First-principles data

monoclinic palladium niobium sulfide PdNb2S6 [C2/m], +2.4% biaxial strain in the (010) plane | LDA | electronic density of states near the Fermi level (within about 0.2 eV) 0.173 states/eV per atom
rhombohedral CN4Nb5 [R-3m], at 3 GPa | r²SCAN (remark: doubtful) | electronic density of states near the Fermi level (within about 0.2 eV) 0.439 states/eV per atom
monoclinic zirconium palladium silicide Zr2PdSi2 [C2/m] | LDA | electronic density of states near the Fermi level (within about 0.2 eV) 0.452 states/eV per atom
tetragonal B2C2Lu [P4/mbm], +4.5% shear strain between [110] and [001] | r²SCAN | electronic density of states near the Fermi level (within about 0.2 eV) 0.159 states/eV per atom | strain energy 5.153 meV per atom | shear stress 3.890 GPa
Ag5Al [Cmmm] | MS-B86bl | electronic density of states near the Fermi level (within about 0.2 eV) 0.291 states/eV per atom
YHfFe2CGe2 [Cm], at 7.5 GPa | SG4 | electronic density of states near the Fermi level (within about 0.2 eV) 0.497 states/eV per atom
L21 Co2SnTi, +3% biaxial strain in the (110) plane | PBEsol | electronic density of states near the Fermi level (within about 0.2 eV) 0.445 states/eV per atom | mean Fermi speed 2.562 10⁵ m/s | spin polarisation near the Fermi level 24.92 % | highest spin moment of any atom 1.028 μ_B | strain energy 22.48 meV per atom | mean in-plane stress (negative in compression) 8.544 GPa [measured: unstrained Co2SnTi (Fm-3m): ordered moment = 1.03 μB (for Co, Moment per Co)]
cubic intermetallic NbPt [Pm-3m] | HSE06 | electronic density of states near the Fermi level (within about 0.2 eV) 1.035 states/eV per atom | mean Fermi speed 5.670 10⁵ m/s
A15 AuTa3, -1% biaxial strain in the (111) plane | LDA | electronic density of states near the Fermi level (within about 0.2 eV) 1.460 states/eV per atom
Ta3Ru3Cu4 [P3m1] | PBEsol | electronic density of states near the Fermi level (within about 0.2 eV) 0.910 states/eV per atom
trigonal intermetallic Fe5Sn [P-3m1] | PBEsol | electronic density of states near the Fermi level (within about 0.2 eV) 0.797 states/eV per atom | spin polarisation near the Fermi level -24.13 % | highest spin moment of any atom 2.429 μ_B | E_MCA (positive: easy axis, negative: easy plane) 0.097 meV per atom | K_MCA (> 0 for an easy axis) 1.253 MJ/m³ | local orbital moment on the most magnetic species 0.056 μ_B
orthorhombic Ir2NiPb2SiTi3 [Amm2] | PBEsol | electronic density of states near the Fermi level (within about 0.2 eV) 0.837 states/eV per atom
rhombohedral niobium molybdenum sulfide NbMoS4 [R3m], +4.5% shear strain between [11-20] and [1-100] | HSE06+D3(BJ) | electronic density of states near the Fermi level (within about 0.2 eV) 0.328 states/eV per atom | strain energy 8.529 meV per atom | shear stress 3.721 GPa
rhombohedral intermetallic Ni2RuAl4 [R3m] | HISS (remark: doubtful: the average over energy may be far from the value at the Fermi level itself, and can even change the other way) | electronic density of states near the Fermi level (within about 0.2 eV) 0.334 states/eV per atom
V4Mn [I4/m] | HSE06 | electronic density of states near the Fermi level (within about 0.2 eV) 0.764 states/eV per atom
tetragonal intermetallic Ni2AgCu2 [I4mm] | r²SCAN | electronic density of states near the Fermi level (within about 0.2 eV) 0.734 states/eV per atom | spin polarisation near the Fermi level -60.49 % | highest spin moment of any atom 0.714 μ_B
orthorhombic plutonium [Fddd], +3.6% biaxial strain in the (010) plane | revTPSS | electronic density of states near the Fermi level (within about 0.2 eV) 2.184 states/eV per atom | mean Fermi speed 2.320 10⁵ m/s
tetragonal intermetallic RuPt3Al4 [P4/mmm] | PBEsol | electronic density of states near the Fermi level (within about 0.2 eV) 0.271 states/eV per atom | shear modulus (VRH average) 77.91 GPa | Hill Young's modulus EH 208.0 GPa | elastic constant C11 314.0 GPa | elastic constant C12 138.0 GPa | elastic constant C13 185.5 GPa
tetragonal intermetallic MoRu4Cu [I422] | WC | electronic density of states near the Fermi level (within about 0.2 eV) 1.291 states/eV per atom
hexagonal vanadium niobium carbide VNbC2 [P-6m2], at 5 GPa | r²SCAN | electronic density of states near the Fermi level (within about 0.2 eV) 0.515 states/eV per atom | mean Fermi speed 3.752 10⁵ m/s
hexagonal intermetallic UHg2 [P6/mmm], +3.6% biaxial strain in the (0001) plane | PBEsol+SOC | electronic density of states near the Fermi level (within about 0.2 eV) 1.589 states/eV per atom | highest spin moment of any atom 2.807 μ_B | maximum absolute m_orb over all atomic sites 1.937 μ_B
hexagonal zirconium germanide Zr5Ge [P-62m] | r²SCAN | electronic density of states near the Fermi level (within about 0.2 eV) 0.896 states/eV per atom
cubic intermetallic Mn2Ir [Fd-3m] | r²SCAN | electronic density of states near the Fermi level (within about 0.2 eV) 0.931 states/eV per atom | spin polarisation near the Fermi level 41.65 % | highest spin moment of any atom 1.395 μ_B
rhombohedral C5Si4V [R3m], on the lattice of HfSi4C5 | LAK | electronic density of states near the Fermi level (within about 0.2 eV) 0.113 states/eV per atom | spin polarisation near the Fermi level 96.62 % | highest spin moment of any atom 1.018 μ_B